Calculated properties

ordered NaIn₀.₅Ga₀.₅Te₂ (I4̄), at 8 GPa | r2SCAN meta-GGA | V/N: 27 A^3/atom
NaSbSSe (R3m) | GGA-PBEsol | lowest zone-center optical phonon frequency (negative if imaginary): 77.89 1/cm
GaCuMg₂Se₄ (I4̄2m), uniaxially strained by +2.4% along [110] | PET-OMat-S (machine-learned potential) | V/N: 25 A^3/atom
PdLaGe (P6₃/mmc) | r2SCAN meta-GGA | crystallographic density Dx: 7.601 g/cc | ⟨dNN⟩: 2.766 Å | a-axis lattice constant: 4.340 Å | c-axis lattice parameter: 8.517 Å | average distance from the Pd site to its 3 nearest neighbors: 2.506 Å
ordered CaS₀.₂Te₀.₈ (I4̄m2) | PET-OMAD-S (machine-learned potential) (remark: doubtful: the cell is unstable against strain in DFT) | c44: 4.43 GPa | Poisson's ratio from the Hill-averaged bulk and shear moduli: 0.382 | longitudinal sound speed in the polycrystalline material: 3.217 km s⁻¹ | transverse sound velocity vt of the polycrystalline aggregate: 1.405 km s⁻¹ | Debye temperature ΘD from the average sound velocity: 141.4 K
rhombohedral diarsenic tritelluride, uniaxially strained by -4.5% along [0001] | r²SCAN+D3(BJ) | V/N: 27 A^3/atom [observed: unstrained As2Te3 (C2/m): volume 28.47 Å³/atom (diffraction)]
Al₂AgAu₂La (P3̄m1) | SevenNet-l3i5 (machine-learned potential) | isotropic shear modulus μ (Hill approximation): 20.00 GPa | aggregate Young's modulus Y (VRH): 55.27 GPa | c11: 117.6 GPa | c12: 74.87 GPa | c13: 60.72 GPa | c33: 88.27 GPa
B₂PSb (R3m), biaxial ε∥ = +3%, (112̄0) plane | r2SCAN meta-GGA | strain energy Es: 25.66 meV atom⁻¹ | average in-plane normal stress (+ tensile, − compressive): 8.828 GPa
Y₂H₂SeS₃ (Pm), uniaxially strained by +1.5% along [010] | HSE06+D3(BJ) (remark: without LO-TO splitting) | highest phonon wavenumber at q = 0 (without LO–TO splitting): 2669 1/cm
LaTi2Pd2 (Fmmm) | HSE06 hybrid DFT | calculated band gap Eg: 0.0 eV
ZnPt2In (Pmm2), -0.5% biaxial strain in the (010) plane | HSE06 hybrid DFT (remark: without LO-TO splitting) | highest phonon wavenumber at q = 0 (without LO–TO splitting): 190 1/cm
InKSe (Cmcm), fixed KAuSe cell | r2SCAN meta-GGA | ⟨dNN⟩: 2.937 Å | average distance from the In site to its 2 nearest neighbors: 2.973 Å
La₄Ca₂Ge₂ON (I4/mmm) | DFT-LDA | calculated band gap Eg: 0.0 eV
Zn₂Cu₃Ta (P4/mmm) | r2SCAN meta-GGA | a-axis lattice constant: 2.822 Å | c-axis lattice parameter: 9.965 Å | crystallographic density Dx: 10.51 g/cc | ⟨dNN⟩: 2.560 Å
Sn₈AgIn (C222), fixed AgAuSn₈ cell | GGA-PBEsol (remark: without LO-TO splitting) | highest phonon wavenumber at q = 0 (without LO–TO splitting): 163 1/cm
GaCuPt₂ (Fm3̄m) | BEEF-vdW | formation enthalpy: -0.4 eV atom⁻¹
BiAgBaSr (F4̄3m) | GGA-PBEsol | longitudinal sound speed in the polycrystalline material: 2.936 km s⁻¹ | transverse sound velocity vt of the polycrystalline aggregate: 1.665 km s⁻¹ | Debye temperature ΘD from the average sound velocity: 171.6 K
Li₂Mg₂SbBi (P4mm) | GGA-PBEsol (remark: doubtful) | mean clamped-ion dielectric constant: 12.93 | n∞ (orientational average): 3.596
Pt₃MgO₈ (R3̄m) | HSE06+D3(BJ) (remark: without LO-TO splitting) | highest phonon wavenumber at q = 0 (without LO–TO splitting): 651 1/cm
GeZr₃O₈ (I4̄2m) | HSE06 hybrid DFT (remark: doubtful: it includes the strain energy of another functional's geometry) | formation enthalpy: -3.1 eV atom⁻¹
delta′-dititanium nitride | HSE12s | density of states within about 0.2 eV of the Fermi energy: 0.287 states/eV per atom
Ta₂CSn (R3̄m) | MACE-MPA-0 (machine-learned potential) | isotropic shear modulus μ (Hill approximation): 80.52 GPa | aggregate Young's modulus Y (VRH): 210.7 GPa | c11: 314.6 GPa | c12: 131.1 GPa | c13: 113.2 GPa | c33: 303.9 GPa
rock-salt magnesium selenide, uniaxially strained by -1.2% along [001] | PBEsol+D3 | strain energy Es: 1.322 meV atom⁻¹ | uniaxial stress (+ tensile, − compressive): -1.763 GPa
Al₃Ga₃P₅As (P3m1) | PET-MAD-S 1.6 (machine-learned potential) | K0: 78 GPa